Relaxed structures from a DFT study of interstitial Au in CdS (F-43m)

They can include metastable forms and reference structures, such as a clean host or a free molecule. Learned potentials proposed many of the starting structures, and made any amorphous part.

A periodic cell (AuCd27S27, charge +3), relaxed in r2SCAN:
55
Lattice="-8.8163 0 8.8163 0 8.8163 8.8163 -8.8163 8.8163 0" pbc="T T T"
Cd -8.815 8.809 0.005
Cd -2.86 0.337 2.858
Cd -5.902 3.02 2.919
Cd -2.913 5.788 2.913
Cd -5.945 8.52 2.877
S -4.407 4.396 4.41
S -7.445 7.17 4.433
S -10.17 10.453 4.431
Cd -8.816 8.813 5.788
Cd -2.917 3.02 5.901
Cd -5.905 5.787 5.905
Cd -11.732 6.397 5.896
Cd -2.866 8.515 5.949
Cd -5.904 11.262 5.911
Cd -5.96 0.332 5.959
S -7.383 4.334 7.382
S -4.427 7.166 7.446
S -10.202 7.451 7.437
S -7.424 10.16 7.429
S -10.245 13.258 7.386
S -13.203 10.451 7.462
Cd -8.82 5.832 8.815
Cd -11.85 8.813 8.822
Cd -5.784 8.81 8.812
Cd -8.819 11.766 8.821
Cd -11.693 14.673 8.937
Cd -14.748 11.798 8.973
S -13.203 7.171 10.195
S -7.432 7.448 10.199
S -10.21 10.159 10.214
S -4.431 10.454 10.171
S -10.249 4.333 10.255
S -16.116 10.177 10.333
S -7.386 13.259 10.251
S -10.338 16.247 10.34
S -13.214 13.219 10.665
Cd -5.893 6.392 11.728
Cd -11.732 11.255 11.734
Cd -17.473 11.797 11.703
Cd -8.936 14.677 11.695
Cd -8.819 8.809 11.849
S -10.186 7.165 13.207
S -13.222 9.863 13.235
S -7.464 10.451 13.206
S -15.777 13.221 13.234
Au -13.224 13.23 13.228
S -10.669 13.223 13.221
S -13.226 16.604 13.223
Cd -8.979 11.796 14.749
Cd -17.509 14.672 14.756
S -13.232 13.225 15.79
S -10.329 10.175 16.126
S -16.111 16.245 16.116
Cd -11.705 11.801 17.475
Cd -14.754 14.676 17.518

A periodic cell (AuCd27S27, charge +1), relaxed in r2SCAN with forces of up to 0.16 eV/Å left:
55
Lattice="-8.8163 0 8.8163 0 8.8163 8.8163 -8.8163 8.8163 0" pbc="T T T"
Cd -2.938 0.051 2.903
Cd -5.889 2.975 2.92
Cd -8.84 11.682 2.893
S -4.41 4.422 4.38
S -7.348 7.365 4.382
S -10.295 10.297 4.409
Cd -5.885 5.888 5.842
Cd -11.683 5.992 5.793
Cd -8.91 8.743 5.83
Cd -5.958 10.776 5.771
Cd -5.883 0.062 5.852
Cd -2.959 2.974 5.863
Cd -2.862 8.731 5.874
S -7.349 4.419 7.311
S -4.414 7.348 7.319
S -13.221 10.309 7.329
S -10.292 13.253 7.318
S -10.286 7.354 7.377
S -7.497 10.106 7.468
Cd -8.834 0.048 8.795
Cd -5.878 2.972 8.773
Cd -8.815 5.861 8.789
Cd -2.932 5.907 8.798
Cd -11.739 8.881 8.797
Cd -2.899 11.678 8.833
Cd -8.84 11.851 8.816
Cd -14.748 6 8.87
Cd -5.857 8.737 8.869
S -13.232 13.251 10.248
S -10.265 4.377 10.271
S -7.392 7.341 10.273
S -13.159 7.36 10.261
S -16.142 10.294 10.253
S -10.278 10.338 10.263
S -4.438 10.293 10.263
S -7.345 13.261 10.268
S -10.29 16.197 10.26
Cd -14.713 8.743 11.637
Cd -11.742 5.86 11.723
Cd -5.832 5.964 11.675
Cd -8.819 8.869 11.719
Cd -11.731 11.849 11.697
Cd -8.827 14.732 11.72
S -13.073 10.105 13.047
S -16.252 13.373 13.104
S -10.266 7.345 13.151
S -7.351 10.311 13.19
S -10.279 13.257 13.197
S -13.223 16.227 13.191
Cd -8.866 5.961 14.71
Cd -8.811 11.786 14.651
Au -14.636 13.401 14.748
S -10.284 10.294 16.107
S -16.172 16.226 16.144
S -13.009 13.48 16.356

A periodic cell (AuCd27S27, charge +2, atomic moments summing to 0.7 μB), relaxed in r2SCAN:
55
Lattice="-8.8163 0 8.8163 0 8.8163 8.8163 -8.8163 8.8163 0" pbc="T T T"
Cd -2.842 2.858 0.035
Cd -5.895 5.905 0.067
Cd -2.835 0.041 2.835
Cd -0.033 2.858 2.841
Cd -5.869 2.946 2.949
Cd -8.78 5.874 2.941
Cd -5.882 8.787 2.942
Cd -2.946 5.877 2.953
S -4.408 4.401 4.412
S -7.348 7.337 4.424
S -10.279 10.275 4.412
Cd -5.888 0.051 5.891
Cd -8.78 2.93 5.887
Cd -2.946 2.947 5.871
Cd -11.492 5.944 5.891
Cd -5.873 5.877 5.878
Cd -0.064 5.909 5.899
Cd -8.815 8.809 5.864
Cd -2.939 8.797 5.883
Cd -5.938 11.499 5.923
S -4.415 7.339 7.35
S -13.214 10.285 7.344
S -10.292 13.207 7.344
S -7.345 4.408 7.351
S -10.256 7.408 7.425
S -7.417 10.242 7.421
Cd -5.882 2.932 8.787
Cd -8.807 5.859 8.809
Cd -2.937 5.878 8.786
Cd -5.857 8.809 8.814
Cd -11.786 8.868 8.866
Cd -8.862 11.791 8.863
S -10.284 4.408 10.287
S -13.211 7.341 10.303
S -7.423 7.413 10.256
S -16.137 10.249 10.267
S -10.323 10.322 10.324
S -4.407 10.275 10.284
S -13.219 13.205 10.251
S -7.338 13.206 10.296
S -10.258 16.116 10.266
Cd -5.894 5.946 11.493
Cd -8.865 8.87 11.787
Cd -11.795 11.795 11.797
S -10.298 7.346 13.217
S -13.222 10.245 13.222
S -7.339 10.283 13.218
S -16.233 13.221 13.211
S -10.242 13.201 13.223
S -13.21 16.199 13.212
Au -14.181 14.143 14.188
S -10.259 10.25 16.144
S -13.21 13.214 16.235
S -16.143 16.14 16.15
Cd -17.609 17.608 17.614

A periodic cell (AuCd27S27, charge -1), relaxed in r2SCAN:
55
Lattice="-8.8163 0 8.8163 0 8.8163 8.8163 -8.8163 8.8163 0" pbc="T T T"
Cd -2.927 2.927 0.026
Cd -5.891 5.899 0.028
Cd -2.922 0.027 2.927
Cd -5.876 2.942 2.939
Cd -0.02 2.929 2.934
Cd -8.777 5.905 2.918
Cd -5.883 8.806 2.93
S -4.407 4.408 4.409
S -7.341 7.348 4.417
S -10.287 10.282 4.418
Cd -8.835 8.802 5.849
Cd -5.884 0.026 5.888
Cd -8.789 2.93 5.885
Cd -2.939 2.944 5.877
Cd -11.695 5.92 5.925
Cd -5.879 5.887 5.881
Cd -0.024 5.9 5.894
Cd -2.927 8.806 5.884
Cd -5.982 11.662 5.987
S -7.343 4.41 7.348
S -4.411 7.347 7.345
S -13.214 10.282 7.344
S -10.284 13.213 7.342
S -10.268 7.352 7.378
S -7.408 10.214 7.41
Cd -8.812 0.017 8.815
Cd -5.882 2.931 8.792
Cd -8.819 5.845 8.816
Cd -2.913 5.905 8.781
Cd -11.785 8.817 8.813
Cd -5.843 8.807 8.83
Cd -8.827 11.793 8.828
S -13.205 13.227 10.126
S -10.285 4.407 10.292
S -13.217 7.345 10.29
S -7.381 7.361 10.262
S -10.258 10.243 10.259
S -16.162 10.281 10.283
S -4.412 10.279 10.291
S -7.339 13.212 10.288
S -10.27 16.172 10.276
Cd -5.93 5.941 11.69
Cd -11.68 11.717 11.682
Cd -11.752 5.887 11.753
Cd -8.815 8.821 11.786
S -10.285 7.344 13.22
S -13.228 10.151 13.231
S -7.34 10.28 13.219
S -16.309 13.212 13.247
Au -13.269 13.185 13.247
S -10.121 13.224 13.207
S -13.217 16.298 13.225
S -10.278 10.28 16.167
S -16.167 16.17 16.173
S -13.242 13.208 16.319

A periodic cell (AuCd27S27, atomic moments summing to 0.6 μB), relaxed in r2SCAN:
55
Lattice="-8.8163 0 8.8163 0 8.8163 8.8163 -8.8163 8.8163 0" pbc="T T T"
Cd -2.842 2.849 0.041
Cd -5.873 5.874 0.039
Cd -2.841 0.043 2.844
Cd -0.042 2.846 2.845
Cd -5.864 2.938 2.943
Cd -8.794 5.876 2.936
Cd -2.939 5.874 2.945
Cd -5.878 8.795 2.937
S -4.407 4.404 4.411
S -7.346 7.339 4.418
S -10.28 10.276 4.415
Cd -5.871 0.034 5.875
Cd -8.792 2.938 5.879
Cd -2.942 2.938 5.867
Cd -11.553 5.947 5.925
Cd -5.873 5.878 5.878
Cd -0.037 5.877 5.877
Cd -8.819 8.815 5.862
Cd -2.935 8.8 5.878
Cd -5.948 11.534 5.936
S -4.411 7.341 7.349
S -13.219 10.289 7.346
S -10.297 13.21 7.343
S -7.344 4.409 7.351
S -10.255 7.414 7.426
S -7.426 10.24 7.43
Cd -5.873 2.94 8.8
Cd -8.814 5.863 8.816
Cd -2.933 5.878 8.796
Cd -5.856 8.816 8.819
Cd -11.786 8.867 8.864
Cd -8.864 11.792 8.864
S -10.281 4.409 10.285
S -13.216 7.337 10.298
S -7.421 7.416 10.255
S -16.135 10.245 10.252
S -10.334 10.33 10.337
S -4.407 10.277 10.282
S -13.228 13.229 10.259
S -7.339 13.208 10.3
S -10.245 16.129 10.251
Cd -5.928 5.949 11.559
Cd -8.862 8.868 11.785
Cd -11.809 11.815 11.81
S -10.292 7.34 13.221
S -13.228 10.247 13.23
S -7.341 10.288 13.222
S -16.291 13.167 13.179
S -10.251 13.222 13.233
S -13.169 16.28 13.174
Au -14.144 14.122 14.151
S -10.247 10.244 16.14
S -16.132 16.126 16.138
S -13.177 13.164 16.292
Cd -17.592 17.597 17.596

A periodic cell (AuCd27S27, atomic moments summing to 0.7 μB), relaxed in r2SCAN:
55
Lattice="-8.8163 0 8.8163 0 8.8163 8.8163 -8.8163 8.8163 0" pbc="T T T"
Cd -2.924 2.926 0.017
Cd -5.886 5.895 0.015
Cd -2.921 0.02 2.926
Cd -5.874 2.946 2.941
Cd -0.01 2.928 2.931
Cd -8.783 5.903 2.918
S -4.407 4.406 4.409
S -7.335 7.347 4.411
S -10.287 10.284 4.413
Cd -8.836 8.799 5.838
Cd -5.883 0.017 5.887
Cd -8.794 2.93 5.885
Cd -2.94 2.948 5.875
Cd -5.875 5.884 5.876
Cd -0.012 5.899 5.892
Cd -11.67 5.951 5.94
Cd -6.018 11.639 6.024
S -7.337 4.404 7.343
S -4.404 7.345 7.339
S -13.218 10.284 7.341
S -10.283 13.217 7.341
S -10.256 7.365 7.393
S -7.426 10.197 7.428
Cd -8.81 0.012 8.814
Cd -5.881 2.932 8.799
Cd -8.821 5.829 8.814
Cd -2.913 5.904 8.79
Cd -11.799 8.815 8.815
Cd -5.831 8.804 8.831
Cd -8.832 11.799 8.834
S -7.401 7.376 10.245
S -13.212 13.231 10.191
S -10.29 4.399 10.297
S -13.225 7.34 10.296
S -10.253 10.229 10.252
S -16.159 10.283 10.283
S -4.407 10.283 10.293
S -7.337 13.216 10.287
S -10.272 16.168 10.28
Cd -5.952 5.973 11.659
Cd -14.695 8.82 11.75
Cd -11.655 11.703 11.66
Cd -11.756 5.883 11.757
Cd -8.818 8.82 11.8
S -10.29 7.339 13.228
S -13.229 10.228 13.237
S -7.336 10.282 13.222
S -16.237 13.215 13.237
S -10.182 13.226 13.215
S -13.218 16.235 13.22
Au -13.286 13.177 13.256
Cd -11.745 8.818 14.699
S -10.277 10.281 16.165
S -13.231 13.208 16.247
S -16.161 16.165 16.169

A periodic cell (AuCd64S64, charge +1), relaxed in r2SCAN:
129
Lattice="-11.755 0 11.755 0 11.755 11.755 -11.755 11.755 0" pbc="T T T"
Cd -0.017 0.022 0.018
Cd -2.926 2.919 0.015
Cd -8.851 8.921 0.108
Cd -5.862 8.783 2.941
Cd -8.828 11.736 2.935
Cd -11.762 14.669 2.929
Cd -5.863 2.918 2.953
Cd -8.815 5.87 2.954
Cd -2.921 5.855 2.956
Cd -11.763 8.815 2.955
S -4.404 4.393 4.414
S -7.341 7.329 4.41
S -10.282 10.271 4.415
S -13.219 13.207 4.414
Cd -8.823 14.551 5.752
Cd -11.792 17.511 5.843
Cd -5.862 0.02 5.862
Cd -8.817 2.94 5.879
Cd -11.751 5.873 5.881
Cd -5.879 5.862 5.881
Cd -14.68 8.814 5.87
Cd -8.812 8.798 5.879
Cd -2.931 8.789 5.882
Cd -11.755 11.732 5.877
Cd -5.856 11.697 5.867
Cd -14.704 14.669 5.87
S -7.346 4.396 7.35
S -10.282 7.334 7.349
S -4.409 7.331 7.346
S -13.217 10.27 7.348
S -7.345 10.268 7.348
S -16.16 13.218 7.354
S -10.279 13.215 7.353
S -13.235 16.128 7.373
Cd -8.882 16.591 8.748
Cd -8.816 0.033 8.819
Cd -11.754 2.94 8.815
Cd -14.681 5.869 8.816
Cd -8.815 5.869 8.817
Cd -2.958 5.872 8.821
Cd -11.754 8.797 8.819
Cd -5.878 8.801 8.818
Cd -17.529 8.918 8.78
Cd -14.698 11.735 8.802
Cd -8.814 11.723 8.818
Cd -2.924 11.733 8.835
Cd -11.88 14.551 8.809
Cd -5.767 14.558 8.834
Cd -17.633 14.693 8.819
Cd -0.075 8.893 8.853
S -10.282 4.396 10.286
S -13.223 7.327 10.289
S -7.346 7.336 10.286
S -16.119 10.31 10.327
S -10.285 10.267 10.287
S -4.408 10.269 10.287
S -19.094 13.221 10.293
S -13.273 13.154 10.339
S -7.345 13.204 10.288
S -16.163 16.155 10.29
S -13.233 19.101 10.279
S -10.447 15.937 10.441
Cd -11.752 5.862 11.752
Cd -5.879 5.875 11.754
Cd -14.69 8.783 11.767
Cd -8.815 8.801 11.754
Cd -11.765 11.698 11.774
Cd -5.866 11.728 11.767
Cd -17.62 11.774 11.764
Cd -20.569 14.693 11.755
Cd -14.7 14.704 11.771
Cd -5.827 17.514 11.807
Cd -11.784 17.697 11.788
Cd -14.702 20.569 11.767
Cd -8.799 14.56 11.865
S -13.218 4.393 13.229
S -16.157 7.3 13.229
S -10.287 7.33 13.223
S -13.234 10.241 13.247
S -7.346 10.269 13.224
S -22.033 13.218 13.229
S -16.148 13.225 13.238
S -4.405 13.207 13.228
S -7.365 16.125 13.239
S -19.098 16.155 13.225
S -13.216 16.169 13.224
S -16.161 19.09 13.227
S -10.275 19.104 13.237
S -13.22 22.029 13.226
S -19.056 10.312 13.269
S -10.324 13.157 13.275
Cd -8.814 5.871 14.674
Cd -11.751 8.789 14.7
Cd -14.69 11.742 14.696
Cd -8.798 11.733 14.707
Cd -17.616 14.703 14.685
Cd -11.764 14.699 14.703
Cd -14.691 17.629 14.695
Cd -17.621 20.568 14.685
Cd -14.691 23.494 14.698
S -10.31 10.299 16.145
S -19.046 13.155 16.114
S -13.198 7.309 16.189
S -16.138 10.241 16.153
S -13.23 13.223 16.157
S -7.35 13.221 16.164
S -22.016 16.128 16.154
S -16.162 16.168 16.169
S -10.286 16.157 16.163
S -19.11 19.1 16.153
S -13.222 19.09 16.165
S -16.164 22.028 16.168
Cd -8.78 8.892 17.556
Cd -11.758 11.772 17.628
Cd -14.685 14.698 17.623
Cd -17.599 17.695 17.599
S -18.944 15.936 18.939
S -22.154 19.227 18.989
S -13.241 10.3 19.078
S -16.111 13.156 19.063
S -10.288 13.224 19.1
S -13.225 16.157 19.101
S -16.153 19.102 19.111
S -19.094 22.069 19.099
Au -20.524 19.233 20.626
S -13.224 13.222 22.038
S -16.151 16.125 22.023
S -22.045 22.07 22.052
S -18.899 19.31 22.247

A periodic cell (AuCd27S27, charge +1), relaxed in r2SCAN with forces of up to 0.11 eV/Å left:
55
Lattice="-8.8163 0 8.8163 0 8.8163 8.8163 -8.8163 8.8163 0" pbc="T T T"
Cd -2.853 2.857 0.033
Cd -5.883 5.888 0.05
Cd -2.846 0.032 2.849
Cd -5.871 2.946 2.947
Cd -0.034 2.853 2.854
Cd -8.788 5.873 2.938
Cd -2.942 5.878 2.948
Cd -5.878 8.788 2.937
S -4.407 4.405 4.41
S -7.347 7.338 4.419
S -10.283 10.275 4.414
Cd -5.884 0.046 5.891
Cd -8.782 2.929 5.882
Cd -2.945 2.95 5.872
Cd -11.515 5.933 5.919
Cd -5.876 5.879 5.878
Cd -0.047 5.892 5.889
Cd -8.814 8.809 5.859
Cd -2.935 8.795 5.881
Cd -5.937 11.512 5.925
S -4.414 7.34 7.35
S -13.214 10.29 7.348
S -10.293 13.211 7.347
S -7.343 4.409 7.351
S -10.249 7.41 7.422
S -7.418 10.242 7.419
Cd -5.879 2.934 8.795
Cd -8.812 5.856 8.813
Cd -2.934 5.878 8.794
Cd -5.854 8.814 8.812
Cd -11.778 8.864 8.861
Cd -8.86 11.784 8.861
S -7.422 7.417 10.248
S -10.282 4.403 10.287
S -13.211 7.341 10.297
S -16.137 10.251 10.264
S -10.326 10.324 10.328
S -4.406 10.275 10.287
S -13.222 13.215 10.258
S -7.341 13.206 10.296
S -10.254 16.125 10.262
Cd -5.924 5.939 11.515
Cd -8.862 8.866 11.779
Cd -11.797 11.799 11.802
S -10.293 7.345 13.218
S -13.224 10.246 13.225
S -7.341 10.285 13.217
S -16.244 13.206 13.198
S -10.248 13.211 13.229
S -13.203 16.232 13.207
Au -14.173 14.156 14.173
S -10.255 10.251 16.144
S -16.14 16.136 16.147
S -13.197 13.202 16.243
Cd -17.603 17.604 17.608

A periodic cell (AuCd27S27, charge +1), relaxed in HSE06:
55
Lattice="-8.8163 0 8.8163 0 8.8163 8.8163 -8.8163 8.8163 0" pbc="T T T"
Cd -2.937 0.051 2.903
Cd -0.032 2.867 2.883
Cd -5.885 2.974 2.92
S -4.409 4.422 4.38
S -7.344 7.37 4.382
S -10.292 10.296 4.407
Cd -5.882 5.887 5.843
Cd -11.673 5.992 5.805
Cd -8.913 8.742 5.833
Cd -5.95 10.773 5.775
Cd -5.88 0.063 5.851
Cd -2.957 2.974 5.859
S -7.348 4.417 7.312
S -4.412 7.357 7.315
S -13.219 10.311 7.327
S -10.295 13.254 7.316
S -10.283 7.357 7.383
S -7.492 10.112 7.463
Cd -8.832 0.049 8.795
Cd -5.876 2.971 8.775
Cd -8.818 5.857 8.794
Cd -2.934 5.909 8.795
Cd -11.744 8.88 8.799
Cd -2.893 11.682 8.836
Cd -8.841 11.851 8.813
Cd -14.739 5.998 8.877
Cd -5.857 8.739 8.873
S -13.231 13.251 10.249
S -10.269 4.376 10.274
S -7.396 7.343 10.273
S -13.158 7.358 10.264
S -16.141 10.293 10.256
S -10.278 10.339 10.262
S -4.433 10.295 10.26
S -7.344 13.259 10.269
S -10.291 16.197 10.259
Cd -14.709 8.743 11.632
Cd -11.742 5.859 11.724
Cd -5.838 5.966 11.669
Cd -8.822 8.87 11.722
Cd -11.732 11.846 11.697
Cd -8.826 14.732 11.721
S -13.081 10.112 13.053
S -16.266 13.364 13.095
S -10.268 7.343 13.151
S -7.352 10.313 13.192
S -10.281 13.256 13.198
S -13.218 16.219 13.193
Cd -8.875 5.966 14.707
Cd -11.672 8.736 14.685
Cd -8.814 11.786 14.656
Au -14.64 13.412 14.733
S -10.287 10.292 16.111
S -16.17 16.222 16.146
S -13.017 13.457 16.349

A periodic cell (AuCd27S27, net moment 1 μB), relaxed in HSE06:
55
Lattice="-8.8163 0 8.8163 0 8.8163 8.8163 -8.8163 8.8163 0" pbc="T T T"
Cd -2.935 0.051 2.902
Cd -0.028 2.859 2.887
Cd -5.885 2.975 2.921
S -4.409 4.422 4.379
S -7.345 7.364 4.382
S -10.297 10.295 4.412
Cd -5.882 5.886 5.843
Cd -11.669 5.996 5.805
Cd -8.906 8.745 5.831
Cd -5.969 10.751 5.757
Cd -5.88 0.064 5.851
Cd -2.957 2.975 5.859
S -7.348 4.417 7.312
S -4.412 7.352 7.315
S -13.22 10.311 7.327
S -10.294 13.255 7.315
S -10.281 7.36 7.384
S -7.503 10.116 7.477
Cd -8.833 0.049 8.797
Cd -5.877 2.972 8.774
Cd -8.818 5.855 8.795
Cd -2.935 5.909 8.795
Cd -11.742 8.882 8.8
Cd -2.89 11.677 8.839
Cd -8.845 11.851 8.818
Cd -14.739 6.003 8.881
Cd -5.858 8.739 8.869
S -13.232 13.253 10.25
S -10.266 4.374 10.277
S -7.399 7.344 10.272
S -13.156 7.362 10.266
S -16.137 10.292 10.251
S -10.278 10.337 10.262
S -4.436 10.294 10.263
S -7.342 13.261 10.268
S -10.291 16.196 10.259
Cd -14.711 8.745 11.639
Cd -11.741 5.857 11.724
Cd -5.84 5.968 11.665
Cd -8.823 8.872 11.72
Cd -11.728 11.847 11.694
Cd -8.825 14.733 11.722
S -13.067 10.117 13.042
S -10.269 7.345 13.148
S -16.266 13.368 13.095
S -7.351 10.314 13.193
S -10.282 13.258 13.199
S -13.22 16.22 13.194
Cd -8.878 5.967 14.705
Cd -11.676 8.736 14.685
Cd -8.814 11.786 14.656
Au -14.638 13.405 14.737
S -10.285 10.291 16.109
S -16.17 16.222 16.144
S -13.011 13.463 16.354

A periodic cell (AuCd27S27, charge +3), relaxed in HSE06:
55
Lattice="-8.8163 0 8.8163 0 8.8163 8.8163 -8.8163 8.8163 0" pbc="T T T"
Cd -2.864 0.348 2.863
Cd -5.9 3.021 2.92
Cd -2.913 5.782 2.916
Cd -5.942 8.498 2.879
S -4.407 4.396 4.411
S -7.447 7.17 4.437
S -10.17 10.45 4.433
Cd -8.817 8.813 5.791
Cd -2.918 3.021 5.899
Cd -5.904 5.782 5.904
Cd -11.736 6.441 5.894
Cd -2.871 8.494 5.947
Cd -5.905 11.216 5.908
Cd -5.955 0.346 5.953
S -7.386 4.341 7.386
S -10.199 7.455 7.439
S -7.428 10.155 7.435
S -10.246 13.258 7.387
S -4.431 7.166 7.45
S -13.201 10.45 7.462
Cd -8.815 0.005 8.82
Cd -8.819 5.835 8.816
Cd -11.848 8.812 8.819
Cd -5.784 8.811 8.816
Cd -8.818 11.773 8.82
Cd -11.674 14.695 8.93
Cd -14.763 11.772 8.958
S -13.199 7.17 10.191
S -7.435 7.453 10.197
S -10.203 10.155 10.207
S -4.431 10.454 10.171
S -10.247 4.341 10.25
S -16.109 10.169 10.341
S -7.385 13.26 10.251
S -10.338 16.263 10.339
S -13.211 13.217 10.748
Cd -5.895 6.432 11.734
Cd -11.73 11.212 11.733
Cd -17.491 11.772 11.686
Cd -8.926 14.702 11.674
Cd -8.817 8.809 11.847
S -10.183 7.167 13.204
S -13.222 9.848 13.233
S -7.465 10.451 13.204
S -15.7 13.218 13.24
Au -13.222 13.226 13.229
S -10.745 13.224 13.216
S -13.227 16.61 13.223
Cd -8.963 11.773 14.764
Cd -17.519 14.696 14.777
S -13.236 13.224 15.708
S -10.336 10.168 16.117
S -16.11 16.263 16.115
Cd -11.689 11.777 17.488
Cd -14.774 14.699 17.526

A periodic cell (AuCd27S27, charge +2, net moment 1 μB), relaxed in HSE06:
55
Lattice="-8.8163 0 8.8163 0 8.8163 8.8163 -8.8163 8.8163 0" pbc="T T T"
Cd -2.818 2.848 0.05
Cd -5.92 5.934 0.102
Cd -2.813 0.063 2.81
Cd -0.041 2.852 2.818
Cd -8.773 5.873 2.937
Cd -5.886 8.784 2.944
Cd -5.868 2.955 2.96
Cd -2.957 5.877 2.962
S -4.41 4.405 4.415
S -7.351 7.337 4.425
S -10.276 10.279 4.413
Cd -5.91 0.074 5.911
Cd -8.776 2.925 5.887
Cd -2.955 2.957 5.871
Cd -5.877 5.875 5.88
Cd -0.093 5.934 5.918
Cd -11.425 5.967 5.854
Cd -8.811 8.801 5.863
Cd -2.942 8.788 5.889
Cd -5.945 11.44 5.916
S -7.346 4.405 7.35
S -13.208 10.283 7.338
S -10.287 13.205 7.339
S -4.418 7.337 7.354
S -10.257 7.41 7.43
S -7.424 10.245 7.428
Cd -5.885 2.924 8.777
Cd -8.802 5.853 8.806
Cd -2.933 5.875 8.776
Cd -5.859 8.802 8.812
Cd -11.792 8.872 8.871
Cd -8.872 11.795 8.873
S -13.207 13.192 10.242
S -10.285 4.418 10.291
S -13.209 7.346 10.306
S -7.427 7.414 10.259
S -16.135 10.25 10.266
S -10.323 10.32 10.326
S -4.411 10.279 10.282
S -7.336 13.202 10.293
S -10.261 16.111 10.268
Cd -5.86 5.958 11.425
Cd -8.869 8.872 11.794
Cd -11.789 11.781 11.791
S -10.301 7.349 13.216
S -13.22 10.243 13.221
S -7.335 10.283 13.214
S -16.204 13.249 13.215
S -10.238 13.193 13.211
S -13.241 16.141 13.238
Au -14.209 14.128 14.234
S -10.26 10.251 16.142
S -13.214 13.24 16.219
S -16.145 16.142 16.151
Cd -17.616 17.613 17.618

A periodic cell (AuCd27S27, charge -1), relaxed in HSE06:
55
Lattice="-8.8163 0 8.8163 0 8.8163 8.8163 -8.8163 8.8163 0" pbc="T T T"
Cd -2.934 2.933 0.018
Cd -5.888 5.895 0.021
Cd -2.924 0.024 2.93
Cd -5.878 2.941 2.937
Cd -0.012 2.935 2.94
Cd -8.783 5.901 2.922
Cd -5.88 8.813 2.936
S -4.407 4.407 4.41
S -7.342 7.35 4.414
S -10.283 10.281 4.415
Cd -5.88 0.021 5.884
Cd -8.796 2.937 5.877
Cd -2.937 2.943 5.879
Cd -11.702 5.924 5.917
Cd -5.881 5.888 5.883
Cd -0.018 5.895 5.89
Cd -8.835 8.801 5.853
Cd -2.932 8.813 5.881
Cd -5.988 11.66 5.994
S -7.345 4.406 7.349
S -4.409 7.35 7.346
S -13.218 10.281 7.347
S -10.281 13.217 7.345
S -10.27 7.349 7.375
S -7.409 10.213 7.411
Cd -8.811 0.018 8.814
Cd -5.876 2.938 8.8
Cd -8.819 5.85 8.816
Cd -2.917 5.901 8.786
Cd -11.781 8.814 8.812
Cd -5.849 8.805 8.832
Cd -8.827 11.788 8.828
S -13.2 13.227 10.133
S -10.283 4.402 10.289
S -13.222 7.346 10.289
S -7.378 7.358 10.265
S -10.256 10.24 10.256
S -16.161 10.284 10.284
S -4.41 10.277 10.289
S -7.342 13.216 10.286
S -10.269 16.172 10.276
Cd -5.921 5.942 11.695
Cd -11.676 11.716 11.678
Cd -11.75 5.888 11.752
Cd -8.814 8.818 11.782
S -10.284 7.346 13.225
S -13.231 10.159 13.234
S -7.342 10.279 13.222
S -10.13 13.226 13.203
S -13.216 16.3 13.223
S -16.3 13.21 13.252
Au -13.269 13.173 13.25
S -10.278 10.283 16.165
S -16.166 16.17 16.172
S -13.247 13.208 16.31

A periodic cell (AuCd27S27, net moment 1 μB), relaxed in HSE06:
55
Lattice="-8.8163 0 8.8163 0 8.8163 8.8163 -8.8163 8.8163 0" pbc="T T T"
Cd -2.842 2.849 0.041
Cd -5.873 5.874 0.039
Cd -2.841 0.043 2.844
Cd -0.042 2.846 2.845
Cd -5.864 2.938 2.943
Cd -8.794 5.876 2.936
Cd -2.939 5.874 2.945
Cd -5.878 8.795 2.937
S -4.407 4.404 4.411
S -7.346 7.339 4.418
S -10.28 10.276 4.415
Cd -5.871 0.034 5.875
Cd -8.792 2.938 5.879
Cd -2.942 2.938 5.867
Cd -11.553 5.947 5.925
Cd -5.873 5.878 5.878
Cd -0.037 5.877 5.877
Cd -8.819 8.815 5.862
Cd -2.935 8.8 5.878
Cd -5.948 11.534 5.936
S -4.411 7.341 7.349
S -13.219 10.289 7.346
S -10.297 13.21 7.343
S -7.344 4.409 7.351
S -10.255 7.414 7.426
S -7.426 10.24 7.43
Cd -5.873 2.94 8.8
Cd -8.814 5.863 8.816
Cd -2.933 5.878 8.796
Cd -5.856 8.816 8.819
Cd -11.786 8.867 8.864
Cd -8.864 11.792 8.864
S -10.281 4.409 10.285
S -13.216 7.337 10.298
S -7.421 7.416 10.255
S -16.135 10.245 10.252
S -10.334 10.33 10.337
S -4.407 10.277 10.282
S -13.228 13.229 10.259
S -7.339 13.208 10.3
S -10.245 16.129 10.251
Cd -5.928 5.949 11.559
Cd -8.862 8.868 11.785
Cd -11.809 11.815 11.81
S -10.292 7.34 13.221
S -13.228 10.247 13.23
S -7.341 10.288 13.222
S -16.291 13.167 13.179
S -10.251 13.222 13.233
S -13.169 16.28 13.174
Au -14.144 14.122 14.151
S -10.247 10.244 16.14
S -16.132 16.126 16.138
S -13.177 13.164 16.292
Cd -17.592 17.597 17.596
